Calculated properties

Ba2AuAs (R3m) by GGA-PBEsol → V/N 36 A^3/atom
Ba2ZnO2BrCl (Cm, monoclinic) by HSE → V/N 24 A^3/atom
InAlBP3 (Pmn21) by DFT-LDA → V/N 18 A^3/atom
Sr2ScNbO6 (C2/m) by BEEF-vdW → V/N 14 A^3/atom
Mn3Ir (Pm-3n) by SevenNet-0 (machine-learned potential) (remark: not the ground state) → V/N 13 A^3/atom
AlGe2Sb (I-42d, tetragonal), biaxially strained by +0.8% in the (001) plane by HSE → V/N 27 A^3/atom
Mo2Rh (Fd-3m, cubic) by GGA-PBEsol → V/N 15 A^3/atom
HfZr2VN4 (P-6m2, hexagonal) by PET-MAD-S 1.6 (machine-learned potential) → V/N 11 A^3/atom
Mg6SO3Se2 (P1, triclinic), biaxially strained by +2% in the (100) plane by r2SCAN+rVV10 → V/N 18 A^3/atom
Mo4Ru3Al (P4/mmm, tetragonal) by SCAN+rVV10 → V/N 15 A^3/atom
ZrPtNi4 (F-43m, cubic) by MACE-MPA-0 (machine-learned potential) → V/N 13 A^3/atom
TiTeSe2S2 (P-1, triclinic) by HSE06+D3(BJ) → V/N 22 A^3/atom
Be4IrGa (F-43m, cubic) by r²SCAN → V/N 10 A^3/atom
CoCu2Ni (C2/m) by HSE (remark: doubtful) → V/N 12 A^3/atom
AgInSe2 (R-3m, rhombohedral), biaxially strained by -0.75% in the (11-20) plane by HSE → V/N 22 A^3/atom; vs experiment: unstrained AgInSe2 (I-42d): volume 27.27 Å³/atom (diffraction)
Co2Al3RuCu2 (I4mm) by PET-OMat-S (machine-learned potential) (remark: doubtful: it relaxed to a cell whose proportions differ from the given one's by over 8%) → V/N 13 A^3/atom
CaPbSO6 (P312, trigonal) by HSE → V/N 12 A^3/atom
SnGe3 (R3m), +1.5% biaxial strain in the (0001) plane by PET-OMAD-S (machine-learned potential) → V/N 26 A^3/atom
ordered HgS0.25Se0.5Te0.25 (R3m, rhombohedral) by Stillinger-Weber (force field) → V/N 29 A^3/atom
Rb3AgO2 (Ibam, orthorhombic) by MACE-MPA-0 (machine-learned potential) → V/N 26 A^3/atom; vs experiment: Rb3AgO2 (P212121): volume 24.55 Å³/atom (diffraction)
Ti3Fe2Zn (P4/mmm, tetragonal), at 7.5 GPa by SevenNet-l3i5 (machine-learned potential) → V/N 13 A^3/atom
SrH2PbO2BrCl (Cm, monoclinic), +1% uniaxial strain parallel to [100] by MS0 → V/N 19 A^3/atom
AuCu2PS4 (I-42m) by r²SCAN → V/N 18 A^3/atom
Sc3Pd2Zn (P4/mmm, tetragonal) by PET-OMat-S (machine-learned potential) → V/N 18 A^3/atom